Computed values

PET-OMat-S (machine-learned potential) run on Ti3PbB (Pm-3m, #221), constrained to the Ti3GaB lattice (remark: without LO-TO splitting) finished: highest zone-center phonon = 720 cm⁻¹
DFT (PBEsol) run on ScPd2Zn (P4/mmm, #123) (remark: without LO-TO splitting) finished: highest zone-center phonon = 235 cm⁻¹
DFT (PBEsol) run on AcLuS3 (Cmcm, #63) (remark: without LO-TO splitting) finished: highest zone-center phonon = 353 cm⁻¹
MACE-MPA-0 (machine-learned potential) run on ScInS2 (R-3m, #166) (remark: without LO-TO splitting) finished: highest zone-center phonon = 330 cm⁻¹
PET-OMat-S (machine-learned potential) run on Hf2NbAs (P4/mmm, #123) (remark: without LO-TO splitting) finished: highest zone-center phonon = 186 cm⁻¹
r2SCAN meta-GGA run on CdZnS2 (R3m), +4.5% shear strain between [0001] and [11-20] (remark: without LO-TO splitting) finished: highest zone-center phonon = 337 cm⁻¹
PBE0-1/3+SOC run on KBrF2 (P63/mmc, #194), constrained to the RbBrF2 lattice (remark: without LO-TO splitting) finished: highest zone-center phonon = 508 cm⁻¹
PET-OMAD-S (machine-learned potential) run on SrCaZnAs2 (Cmc21, #36), +0.8% isotropic strain within the (100) plane (remark: without LO-TO splitting) finished: highest zone-center phonon = 252 cm⁻¹
HISS run on PbAl4Sb4S (R3m, #160) (remark: without LO-TO splitting) finished: highest zone-center phonon = 439 cm⁻¹
HSE06 hybrid DFT run on BaCoNiAs2 (I-4m2, #119), constrained to the BaCoNiP2 lattice (remark: without LO-TO splitting) finished: highest zone-center phonon = 296 cm⁻¹
DFT (PBEsol) run on TiRhCuGa (F-43m, #216), +2.4% isotropic strain within the (111) plane (remark: without LO-TO splitting) finished: highest zone-center phonon = 238 cm⁻¹
DFT (PBEsol) run on B7P2As3Sb2 (R3m, #160), +1.2% isotropic strain within the (11-20) plane (remark: without LO-TO splitting) finished: highest zone-center phonon = 756 cm⁻¹
SevenNet-0 (machine-learned potential) run on SrCaAu2Ga2 (P-3m1), +1.5% uniaxial strain along [1-100], other dimensions held (remark: without LO-TO splitting) finished: highest zone-center phonon = 172 cm⁻¹
HSE06+D3 run on AsSeCl (P3m1), at 4 GPa (remark: without LO-TO splitting) finished: highest zone-center phonon = 303 cm⁻¹
PET-OMat-S (machine-learned potential) run on MgZrCo (Cmcm, #63), at 6 GPa (remark: without LO-TO splitting) finished: highest zone-center phonon = 312 cm⁻¹
HSE06 hybrid DFT run on CrSi2 (Fddd), +3% biaxial strain in the (001) plane, other dimensions held (remark: without LO-TO splitting) finished: highest zone-center phonon = 492 cm⁻¹; vs expt.: CrSi2 (P6222): highest zone-centre phonon = 456 cm⁻¹ (the highest Raman-active mode, at 295 K, by Raman spectroscopy, on a single crystal)
DFT (PBEsol) run on ordered PbS0.2Se0.6Te0.2 (R3m, #160) (remark: without LO-TO splitting) finished: highest zone-center phonon = 200 cm⁻¹
r2SCAN meta-GGA run on Ni2AuIn (P4/mmm, #123) (remark: without LO-TO splitting) finished: highest zone-center phonon = 224 cm⁻¹
r2SCAN meta-GGA run on ordered Ba2SeBr0.5Cl1.5 (Cm, #8) (remark: without LO-TO splitting) finished: highest zone-center phonon = 178 cm⁻¹
DFT (PBEsol) run on ScRuCoIn (F-43m, #216) (remark: without LO-TO splitting) finished: highest zone-center phonon = 226 cm⁻¹
DFT (PBEsol) run on K3VO4 (I-42m), +2% biaxial strain in the (001) plane (remark: without LO-TO splitting) finished: highest zone-center phonon = 812 cm⁻¹
r2SCAN meta-GGA run on ordered In0.75Al0.25As0.5Sb0.5 (Pmm2, #25) (remark: without LO-TO splitting) finished: highest zone-center phonon = 324 cm⁻¹
DFT (PBEsol) run on Na2Au2SnPbO4 (C2, #5), constrained to the Ag2Au2SnPbO4 lattice (remark: without LO-TO splitting) finished: highest zone-center phonon = 603 cm⁻¹
SevenNet-0 (machine-learned potential) run on LaFCl2 (C2/c, #15) (remark: without LO-TO splitting) finished: highest zone-center phonon = 409 cm⁻¹